Calculated properties

| formula | space group | system | theory | remark | result | measured |
|---|---|---|---|---|---|---|
| 15R-ZnS | - | +0.75% axial strain in the [0001] direction | Stillinger-Weber (force field) | - | V/N 20 Å3/atom | unstrained ZnS (15-layer polytype, R3m): volume = 19.85 Å³/atom (diffraction) |
| PtFe6Ni7 | P4/mmm | at 1.5 GPa | DFT-PBEsol | - | magnetic moment per atom 1.4 μ_B/atom | - |
| YHCl2 | P63/mmc | +1% [1-100] uniaxial strain, lateral dimensions fixed | rVV10 | - | calculated band gap 4.0 eV | - |
| MoPt3Si2 | P4/mmm | - | DFT (LDA) | - | V/N 14 Å3/atom | - |
| MgNiGe2 | Cmcm | - | MACE-MPA-0 (machine-learned potential) | - | E_f -0.2 eV per atom | - |
| NbPt4S6Se4 | P3m1 | +0.8% axial strain in the [11-20] direction | r²SCAN+rVV10 | - | lattice parameter along the a axis 3.582 Å; c-axis length 27.16 Å; mass density 7.564 g/cm³; average distance from each atom to its closest neighbor 2.451 Å; shortest bond length from S to its first coordination sphere 2.394 Å; longest S bond length in the first coordination shell 2.512 Å | - |
| Ta2VPd9 | P4/mmm | - | SevenNet-l3i5 (machine-learned potential) | - | C44 71.42 GPa; Poisson's ratio ν_H in the Hill approximation 0.351; longitudinal sound speed in the polycrystalline material 4.593 km s⁻¹; isotropic aggregate V_S 2.201 km s⁻¹; θ_D from elastic constants 296.5 K | - |
| alpha-UH2O4 | - | +3% biaxial (100) strain at constant perpendicular cell length | DSH | - | calculated smallest direct gap 6.203 eV | - |
| Fe2Rh5Pt | I4/mmm | - | DFT-r2SCAN | - | E_f -0.2 eV per atom | - |
| CO2-III | - | at 4 GPa | HSE06+D3 | - | V/N 12 Å3/atom | CO2 (Pa-3) at ambient pressure: volume = 14.82 Å³/atom (150 K, diffraction) |
| MoP | P63/mmc | - | DFT-PBEsol | - | V/N 14 Å3/atom | MoP (P-6m2): volume = 14.35 Å³/atom (diffraction) |
| Hf3STe5 | P3m1 | - | HSE06+D3(BJ) | - | DOS near E_F (about ±0.2 eV) 0.137 states/eV per atom | - |
| Ti2VSe6 | C2/m | - | r²SCAN+rVV10 | doubtful: it includes the strain energy of another functional's geometry | E_f -1.1 eV per atom | - |
| PbTiGeO5 | C2/c | at 8 GPa | DFT (LDA) | - | calculated smallest direct gap 1.715 eV | - |
| Mn2STe | Pmc21 | - | MACE-MPA-0 (machine-learned potential) | - | Voigt–Reuss–Hill shear modulus 13.27 GPa; Young's modulus (Voigt–Reuss–Hill average) 35.60 GPa; Poisson's ratio ν_H in the Hill approximation 0.341; longitudinal sound speed in the polycrystalline material 3.673 km s⁻¹; isotropic aggregate V_S 1.804 km s⁻¹; θ_D from elastic constants 200.0 K | - |
| MgCd2Sn2Se5 | R3m | R3m site ordering, fraction of unlike pairs = 30% | optPBE-vdW | doubtful: it includes the strain energy of another functional's geometry | E_f -0.6 eV per atom | - |
| W2Mo2NbCrC6 | Cm | - | HISS | - | V/N 10 Å3/atom | - |
| rhombohedral Cr2Se3 | - | - | DFT-HSE06 | - | magnetic moment per atom 1.2 μ_B/atom | - |
| MnIr2Sn | Fm-3m | on the lattice of MnIr2Ga | DFT (LDA) | - | DOS near E_F (about ±0.2 eV) 0.822 states/eV per atom; Fermi-surface average of v_F 2.568 10⁵ m/s; DOS spin polarization near E_F -38.19 %; maximum spin magnetic moment on a single atom 3.423 μ_B | - |
| SbP5 | Cm | biaxial ε_∥ = -4.5%, (001) plane | r²SCAN+D3(BJ) | - | lattice parameter along the a axis 12.55 Å; lattice parameter b 3.330 Å; c-axis length 5.662 Å; mass density 3.997 g/cm³; average distance from each atom to its closest neighbor 2.270 Å; shortest bond length from Sb to its first coordination sphere 2.504 Å | - |
| C7H10O5 | P21 | at 3 GPa | HSE06+D3(BJ) | doubtful | hole effective mass (harmonic mean over directions) 5.571 m_0 | - |
| Sr4Hf3O10 | I4/mmm | biaxial ε_∥ = -1%, (110) plane | MACE-MPA-0 (machine-learned potential) | - | energy difference ΔE with respect to the unstrained lattice 2.557 meV atom⁻¹; mean in-plane stress (negative in compression) -2.821 GPa | - |
| AgCu2Al | Pm | +2.4% [010] uniaxial strain, lateral dimensions fixed | DFT-r2SCAN | - | DOS near E_F (about ±0.2 eV) 0.282 states/eV per atom; uniaxial normal stress (compression negative) 4.125 GPa | - |
| AuAl | P21/m | +1% axial strain in the [001] direction | r²SCAN+rVV10 | - | DOS near E_F (about ±0.2 eV) 0.220 states/eV per atom | - |